compound; symmetry; case; theory; result; lab value
cubic potassium hexachlorotantalate(IV) (K₂TaCl₆); Fm3̄m, #225; under uniaxial strain of +2% in the [110] direction; DFT (r2SCAN); "D_calc 3.232 g/cc; ⟨dNN⟩ 2.643 Å; shortest bond length from K to its first coordination sphere 3.484 Å; longest K bond length in the first coordination shell 3.560 Å; mean transverse normal strain -0.556 %"; unstrained K2TaCl6 (phase not stated): density 3.017 g/cm³
orthorhombic ZrSSe; Imma, #74; -; DFT-PBE; "D_calc 4.421 g/cc; ⟨dNN⟩ 2.619 Å; cell parameter a 7.465 Å; unit cell dimension b 7.667 Å; unit-cell edge length c 10.62 Å; average nearest-neighbor distance at the 6-coordinate Zr site 2.642 Å"; -
rock-salt tin telluride; -; -; DFT-PBEsol; "D_calc 6.612 g/cc; ⟨dNN⟩ 3.139 Å; cell parameter a 6.278 Å; average nearest-neighbor distance at the 6-coordinate Sn site 3.139 Å"; density 6.445 g/cm³ (cubic, 298 K), a = 6.29 Å (diffraction)
Pb2FeNbO6; Pmm2; -; DFT-PBE; "D_calc 7.444 g/cc; ⟨dNN⟩ 1.994 Å; cell parameter a 3.864 Å; unit cell dimension b 7.843 Å; unit-cell edge length c 4.852 Å; average nearest-neighbor distance at the 12-coordinate Pb site 2.966 Å"; PbNb0.5Fe0.5O3 (alloy, rhombohedral perovskite, R3m): density 8.47 g/cm³ (ceramic, 298 K, X-ray density, X-ray diffraction)
monoclinic ordered Sc₀.₅Al₀.₅N; C2/m, #12; -; DFT-PBE; "D_calc 4.106 g/cc; ⟨dNN⟩ 2.107 Å; cell parameter a 10.12 Å; unit cell dimension b 3.048 Å; unit-cell edge length c 5.317 Å; conventional unit-cell parameter β 99.46 deg"; -
trigonal TiNb₂N₃; P3̄m1, #164; -; DFT-PBEsol; "D_calc 7.574 g/cc; ⟨dNN⟩ 2.148 Å; cell parameter a 3.034 Å; unit-cell edge length c 7.585 Å; average nearest-neighbor distance at the 6-coordinate Ti site 2.113 Å"; -
fluorite-type CoSi2; Fm-3m; -3% biaxial strain in the (001) plane; DFT-PBEsol; "D_calc 5.163 g/cc; ⟨dNN⟩ 2.293 Å; shortest bond length from Si to its first coordination sphere 2.293 Å; longest Si bond length in the first coordination shell 2.293 Å; εzz (z normal to the (001) plane) 4.140 %"; unstrained CoSi2 (cubic, Fm-3m): density 4.9 g/cm³ (298 K)
YTaSe4; C2/c; -; DFT (r2SCAN); "D_calc 6.491 g/cc; ⟨dNN⟩ 2.565 Å; cell parameter a 8.202 Å; unit cell dimension b 14.18 Å; unit-cell edge length c 6.409 Å; conventional unit-cell parameter β 126.5 deg"; -